Simulation summary

Compound; Symmetry; Functional; Volume [Å^3/atom]; experiment
orthorhombic ZnCl2; Pnma; DFT (r2SCAN); 21.2; ZnCl2 (P21/c): volume 25.33 Å³/atom (diffraction)
hexagonal LuZnSn; P63/mmc; DFT (r2SCAN); 22.0; -
tetragonal Ba2SrSnN; P4/mmm; DFT (PBEsol); 30.8; -
tetragonal ordered Cs0.5Na0.5Te; I4/mcm; r²SCAN+rVV10; 41.3; -
hexagonal FeNiGa; P63/mmc; DFT (r2SCAN); 12.2; -
monoclinic NaV2O4; P21/m; DFT (r2SCAN); 11.8; NaV2O4 (C2/c): volume 11.58 Å³/atom (293 K, diffraction)
trigonal KCaAu2P2; P-3m1; DFT (r2SCAN); 23.1; -
Zr8Mo4O15(O2)(PO4)8; P1; r²SCAN+U; 15.6; -